crystal & symmetry & system & theory & remark & result & experimental value \\
\hline
ReSnNb2Se8 & Cm, #8 & +2.25% uniaxial strain along [010] & r2SCAN+rVV10 & doubtful: the average over energy may be far from the value at the Fermi level itself, and can even change the other way & average DOS within approximately ±0.4 eV of the Fermi level 0.361 states/eV per atom & - \\
C28H24N2O4S4 & P-1, #2 & at 2 GPa & r2SCAN+D3(BJ) & - & computed E_g^dir 1.283 eV & - \\
C8H18N2Te4 & C2/m, #12 & +1.5% biaxial strain in the (100) plane & rVV10 & - & electron effective mass m* 1.21 m₀ & - \\
Ga5Mn2 & P4/mbm, #127 & -4.5% biaxial strain in the (001) plane & DFT-PBEsol & - & computed VBM–CBM gap 0.0 eV & - \\
ordered In0.2Ga0.8P0.4As0.6 & Imm2, #44 & - & DFT (r2SCAN) & - & cell volume per atom 23 A^3/atom & - \\
HfTaC2 & C2/m, #12 & - & PET-MAD-S 1.6 (machine-learned potential) & - & isotropic shear modulus μ (Hill approximation) 156.4 GPa; Young's modulus E in the Hill approximation 384.7 GPa; Hill-averaged Poisson ratio 0.230; longitudinal wave velocity of the polycrystalline aggregate 5.729 km/s; S-wave velocity of the polycrystalline material 3.394 km/s; Debye temperature derived from elastic moduli 492.6 K & HfTaC2 (alloy, Fm-3m): Young's modulus = 523.8 GPa \\
MgV2O4 & R3m & - & DFT-PBEsol & not the ground state; doubtful & cell volume per atom 10 A^3/atom & MgV2O4 (Fd-3m): volume = 10.66 Å³/atom (diffraction) \\
ordered MgHfSb0.5As0.5 & Cmcm, #63 & -1% biaxial strain in the (001) plane & PET-OMat-S (machine-learned potential) & - & strain-induced change in total energy 2.134 meV/atom; avg. in-plane stress (+ = tension) -1.585 GPa & - \\